compound, symmetry, system, theory, remark, result, experimental value
SrZnVO4, I4mm, -, DFT-PBE, -, average volume per atom 12.6 Å^3/atom, -
Zr2AlC, P6_3/mmc, same cell size and shape as Ti2AlC, DFT-r2SCAN, -, "near-Fermi-level density of states (DOS, window half-width ≈ 0.2 eV) 0.560 states/eV per atom", -
trigonal Se, -, -, r2SCAN+rVV10, doubtful: it relaxed to a cell whose proportions differ from the given one's by over 8%, average volume per atom 26.8 Å^3/atom, volume = 26.10 Å³/atom (diffraction)
Ag5Ti2F13, C2/m, -, DFT (LDA), -, me* 0.81 m_0, -
YNbO4, P2_1/c, -, DFT-PBE, doubtful: it includes the strain energy of another functional's geometry, ΔEf -3.06 eV atom⁻¹, -
InScN2, P3m1, uniaxially strained by -1% along [1-100], DFT-PBEsol, -, "E_strain 0.653 meV/atom; σ (uniaxial, tension positive) -1.338 GPa", -
Mo, Im-3m, -, DFT-PBEsol, -, average volume per atom 15.3 Å^3/atom, volume = 15.57 Å³/atom (diffraction)
Rh, -, -, DFT (LDA), -, "near-Fermi-level density of states (DOS, window half-width ≈ 0.2 eV) 1.260 states/eV per atom; ⟨vF⟩ 6.259 10⁵ m/s", -
KAuBr2, P-3m1, -, HSE03, -, calculated bandgap energy 1.93 eV, -
TiAl3, I4/mmm, same cell size and shape as VAl3, PET-MAD-S 1.6 (machine-learned potential), -, wavenumber of the lowest-lying optical phonon at the Brillouin zone centre (negative if imaginary) 243.8 cm-1, -
HfTa2Nb2C5, R-3m, "under biaxial strain of -4.5% in the (0001) plane, other dimensions fixed", WC, -, "near-Fermi-level density of states (DOS, window half-width ≈ 0.2 eV) 0.279 states/eV per atom", -
Cr3Pt, P63/mmc, -, DFT-PBEsol, -, ΔEf -0.01 eV atom⁻¹, -
h-BN, -, uniaxially strained by -2% along [1-100], DFT (LDA), -, average volume per atom 8.5 Å^3/atom, unstrained BN (P63/mmc): volume = 9.04 Å³/atom (diffraction)
WTiS4, Imma, P = 5 GPa, r2SCAN+SOC, -, calculated bandgap energy 0.00 eV, -
Mg2Zn3S3Se2, R3m, -, B3LYP, -, calculated bandgap energy 3.39 eV, -
Tl2DyCuCl6, Fm-3m, -, DFT-PBEsol, -, calculated bandgap energy 0.00 eV, -